Calculated properties

* trigonal AlInPAs (P3m1), -1% equibiaxial strain in (0001): GFN1-xTB (tight binding) (remark: without LO-TO splitting) highest Γ-point phonon frequency 415 cm-1
* tetragonal TiNbN2 (P4/mmm): rev-vdW-DF2 N(E) within ~0.2 eV of EF 0.462 states/eV per atom, mean carrier speed at the Fermi energy 7.725 10⁵ m/s
* monoclinic Nb2SnNiO8 (C2/m), -0.5% equibiaxial strain in (001): PBE+U directional harmonic mean hole mass ⟨1/mh*⟩⁻¹ 1.458 m_e, highest spin magnetic moment among all atomic sites 1.744 μ_B
* AgCuAl3 (Cm), +2.4% uniaxial strain along [100]: r²SCAN (remark: doubtful) d_max from Cu to its first coordination shell 2.965 angstrom
* monoclinic ordered Sn0.25Ge0.375Si0.375 (Pm): PET-OMat-S (machine-learned potential) G_VRH 36.77 GPa, Hill-averaged Young's modulus 90.99 GPa, ν_VRH 0.237, calculated Vickers hardness (empirical relation) 5.553 GPa, longitudinal acoustic velocity (polycrystalline average) 4.918 km s⁻¹, transverse wave speed cT in a polycrystalline solid 2.886 km s⁻¹
* tetragonal MnCa2Ge2O8 (P4bm): PBE+U average volume per atom 14.2 A^3/atom
* thortveitite-type In2Ge2O7 (C2/m), +2.4% uniaxial strain along [001]: GGA-PBEsol average volume per atom 13.1 A^3/atom; vs observed: unstrained In2Ge2O7 (C2/m): volume = 12.54 Å³/atom (diffraction)
* tetragonal Hf2N (P42/mnm), +1.2% equibiaxial strain in (001): GGA-PBEsol N(E) within ~0.2 eV of EF 0.424 states/eV per atom, energy relative to the unstrained structure 5.781 meV/atom, avg. in-plane stress (+ = tension) 5.101 GPa
* monoclinic AlGaIn2S6 (Cm), +3% equibiaxial strain in (010): PET-MAD-S 1.6 (machine-learned potential) average volume per atom 23.5 A^3/atom
* orthorhombic V3NbSi4 (Pmmm): r²SCAN N(E) within ~0.2 eV of EF 0.626 states/eV per atom
* cubic In3O4 (Fd-3m): GGA-PBEsol N(E) within ~0.4 eV of EF 0.187 states/eV per atom
* monoclinic NiCo3GeSi3 (Pm): PW91 enthalpy of formation -0.39 eV per atom
* cubic MgO (F-43m): rigid-ion Morse (force field) Debye temperature (elastic) 482.4 K; vs observed: MgO (Fm-3m): Debye temperature = 942 K (from elastic constants, from Voigt-Reuss-Hill speeds of measured elastic constants)
* orthorhombic Ti3SrBa2O9 (Pmm2), shear strain of +1.5% between the [100] and [001] directions: GGA-PBE (remark: doubtful: the cells may differ in a second way, such as a distortion that only some of them made, so their differences needn't come from the stated change) conduction-band effective mass 0.74 m_e
* monoclinic VTiTa2Si4 (P2/m): PET-OMat-S (machine-learned potential) average volume per atom 16.3 A^3/atom
* delafossite TaCuN2: GGA-PBE theoretical direct band gap 0.844 eV
* Ba2ZrTiO6 (P4mm), -3% biaxial strain in the (001) plane: GGA-PBEsol (001) out-of-plane strain 3.074 %
* orthorhombic InAl2Sc3N6 (Pmm2): GGA-PBEsol theoretical energy gap 0.94 eV
* rock-salt ZnO, -1% equibiaxial strain in (001): LDA energy relative to the unstrained structure 1.543 meV/atom, avg. in-plane stress (+ = tension) -2.740 GPa
* orthorhombic TaVSr4O8 (Cmmm): PBE+U lattice parameter along the a axis 5.684 angstrom, b 12.70 angstrom, cell length c 5.647 angstrom
* orthorhombic GeScBiTe4 (Cccm): HSE (remark: doubtful: it includes the strain energy of another functional's geometry) relative energy E_rel (reference: I-4m2 ordering) -15.45 meV/atom
* orthorhombic VNbTi2O8 (Immm), -2.4% (010) biaxial strain, out-of-plane dimension fixed: PBE+rVV10L magnetic moment 0.17 Bohr magnetons per atom
* WMoTe4 (Pmmn), +1.5% uniaxial strain along [001], other dimensions held: HSE06@PBE theoretical direct band gap 1.304 eV
* Sr2BiTaO6 (Pmm2): HSE theoretical energy gap 2.68 eV
* monoclinic Al2In5N7 (C2): GGA-PBEsol lattice parameter along the a axis 10.76 angstrom, b 4.801 angstrom, cell length c 7.576 angstrom, ρ 6.218 g/cm3, mean NN distance 2.008 angstrom, angle between the a and c axes of the conventional cell 97.78 °
* tetragonal Al2BiLaO6 (I-42m), -0.75% axial strain in the [100] direction: GGA-PBEsol (remark: doubtful) directional harmonic mean hole mass ⟨1/mh*⟩⁻¹ 1.153 m_e
* hexagonal HgLa3 (P63/mmc): PET-OMat-S (machine-learned potential) average volume per atom 32.2 A^3/atom
* orthorhombic SnTiTe4 (Imma): MACE-MPA-0 (machine-learned potential) G_VRH 7.53 GPa, Hill-averaged Young's modulus 20.00 GPa
* argutite (GeO2): r²SCAN ρ 6.197 g/cm3, mean NN distance 1.881 angstrom, lattice parameter along the a axis 4.414 angstrom, cell length c 2.878 angstrom, average Ge-site bond length (6 nearest neighbors) 1.891 angstrom; vs observed: density = 6.239 g/cm³ (tetragonal, 298 K), a = 4.394, c = 2.852 Å (rutile)
* tetragonal ordered CdS0.5Se0.5 (P4/mmm): GGA-PBE enthalpy of formation -0.47 eV per atom
* cubic Pd (Fm-3m), under 20 GPa pressure: LDA N(E) within ~0.2 eV of EF 1.909 states/eV per atom, mean carrier speed at the Fermi energy 3.356 10⁵ m/s, polarization-averaged intraband plasma energy 8.283 eV, orientationally averaged ρλ figure of merit 3.714 10⁻¹⁶ Ω m²; vs observed: Pd (Fm-3m) at ambient pressure: plasma energy = 5.46 eV (Drude fit by eye to infrared optical constants)
* cubic PbCuCoFe (F-43m): MACE-MPA-0 (machine-learned potential) enthalpy of formation 0.43 eV per atom